Calculated properties

At the DFT (PBEsol) level, AgLiB$_{2}$S$_{4}$ (I$\bar{4}$) shows a computed direct band gap of 2.354 eV.
According to DFT (PBEsol), Al$_{2}$PtRh (Cmmm) (same cell size and shape as RhNiAl$_{2}$) has an electronic density of states near the Fermi level (within about 0.2 eV) of 0.493 states/eV per atom, an average Fermi velocity of 5.443 10⁵ m/s, a direction-averaged Drude plasma frequency of 6.130 eV and a ρ$_{0λ}$ averaged over transport directions of 8.594 10⁻¹⁶ Ω m².
At the HISS level, Sc$_{2}$Ba$_{2}$AsP (Imma) shows a computed energy gap of 0.00 eV.
In the lab, SrLiAs (Pnma) shows a volume of 23.13 Å³/atom (295 K, diffraction). According to DFT (PBEsol), SrLiAs (P-6m2) has a volume of 23.4 Å³/atom.
According to DFT (PBEsol), Ga$_{2}$In$_{2}$As$_{3}$Sb (P3m1) (-0.8% strain applied along the [1$\bar{1}$00] axis) has a total energy per atom referenced to zero strain of 0.412 meV per atom and an axial stress under uniaxial loading (tensile positive) of -0.599 GPa.
At the HSEsol level, Al$_{2}$Co$_{3}$B$_{2}$ (Cmmm) shows an electronic density of states near the Fermi level (within about 0.2 eV) of 0.358 states/eV per atom.
At the DFT (PBEsol) level, W$_{2}$SiP (P4mm) shows an elastic modulus C$_{13}$ of 149.7 GPa, an elastic modulus C$_{33}$ of 467.9 GPa, an elastic modulus C$_{44}$ of 183.0 GPa, a ν$_{H}$ of 0.219, a longitudinal wave velocity of the polycrystalline aggregate of 6.162 km/s and a v$_{t}$ (polycrystal) of 3.696 km/s.
Experimentally, unstrained AgAlTe2 (I-42d) has a volume of 29.31 Å³/atom (diffraction). At the rev-vdW-DF2 level, AgAlTe2 (Pmn21) (+0.8% biaxial strain in the (100) plane) shows a volume of 32.0 Å³/atom.
In the lab, CuInSe2 (I-42d) shows a shear modulus of 21.81 GPa (polycrystal, 295 K, from pulse-echo speeds of sound) and a Poisson's ratio of 0.35 (polycrystal, 295 K, from pulse-echo speeds of sound). In the lab, CuInSe2 (chalcopyrite, I-42d) shows a Young's modulus of 68.8 GPa (ultrasound). In the lab, CuInSe2 (diamond-like, I-42d) shows a longitudinal speed of sound of 3.77 km/s (literature experiment) and a transverse speed of sound of 2.1 km/s (literature experiment). At the DFT (PBEsol) level, CuInSe2 (P3m1) shows an arithmetic mean of the Voigt and Reuss shear moduli of 18.58 GPa, a polycrystalline Young's modulus (Hill) of 50.49 GPa, a ΔE (vs. I$\bar{4}$2d phase) of 60.80 meV per atom, a ν$_{H}$ of 0.359, a longitudinal wave velocity of the polycrystalline aggregate of 3.808 km/s and a v$_{t}$ (polycrystal) of 1.788 km/s.
At the HSE06 hybrid DFT level, Zn3CdSn8 (Pm-3m) shows a computed energy gap of 0.00 eV.
According to r2SCAN meta-GGA, NbSi (Cmcm) has a volume of 15.3 Å³/atom.
According to DFT (PBEsol), Ta3NbRh4In2 (Amm2) (+1.6% biaxial strain in the (010) plane) has a computed energy gap of 0.00 eV.
At the vdW-DF level, BiSbSTeSe (Cm) (+2% (100) biaxial strain) shows a total energy per atom referenced to zero strain of 4.766 meV per atom and a mean in-plane stress (negative in compression) of 1.083 GPa.
According to HSE06 hybrid DFT, Zn$_{3}$CaS$_{2}$Se$_{2}$ (R3m) (remark: without LO-TO splitting) has a top zone-centre optical mode of 335 1/cm.
According to HSE06 hybrid DFT, ScLuYb$_{6}$O$_{2}$ (Fm$\bar{3}$m) has a volume of 25.9 Å³/atom.
According to BLYP, AlAgZr (P$\bar{6}$m2) (-0.75% strain applied along the [0001] axis) (remark: without LO-TO splitting) has a top zone-centre optical mode of 278 1/cm.